Simulation summary

cubic indium germanate, at 4.5 GPa; PBE; theoretical minimum vertical band gap 1.652 eV [experiment: In2Ge2O7 (C2/m) at ambient pressure: band gap 4.43 eV]
rock salt lead(II) sulfide, +0.75% biaxial strain in the (001) plane; PET-OMat-S (machine-learned potential); V/N 27.4 Å³/atom [experiment: unstrained PbS (Fm-3m): volume 25.98 Å³/atom (200 K, diffraction)]
BAlSb2 in P-4m2; PBE (remark: doubtful: the k-mesh, or the interpolation on it, may be too coarse); Voigt–Reuss–Hill shear modulus 36.07 GPa; aggregate Young's modulus Y (VRH) 91.53 GPa; elastic modulus C11 104.6 GPa; elastic modulus C12 44.18 GPa; ν_VRH 0.269; Vickers hardness (empirical model) 5.446 GPa
ditantalum silicide in I4/mcm, tetragonal, +2% biaxial strain in the (100) plane; LDA; N(EF) 0.523 states/eV per atom; E_strained − E_unstrained 13.26 meV/atom; mean in-plane stress σ∥ (positive = tensile) 6.768 GPa
Pb3AsPO8 in R3m; LDA; unit-cell edge length a 5.487 Å; unit-cell edge length c 20.02 Å; crystallographic density Dx 8.163 g/cm3; mean nearest-neighbor separation 1.804 Å; smallest first-neighbour distance of oxygen 1.542 Å; longest O–neighbour distance in the first coordination sphere 1.704 Å
SnZrBa₂O₆ in Fm3̄m, cubic; PBEsol; crystallographic density Dx 6.742 g/cm3; mean nearest-neighbor separation 2.244 Å; unit-cell edge length a 8.301 Å; average nearest-neighbor distance at the 3-coordinate Ba site 2.935 Å
Cr₃Ge in Pm3̄n, cubic, -1% uniaxial strain along [110]; r2SCAN; mean density of states in a window of roughly ±0.2 eV centred on EF 0.709 states/eV per atom; E_strained − E_unstrained 1.336 meV/atom; σ (uniaxial, tension positive) -3.696 GPa
MnFe₃ in Pm3̄m, cubic; MACE-MPA-0 (machine-learned potential); formation energy per atom 0.03 eV/atom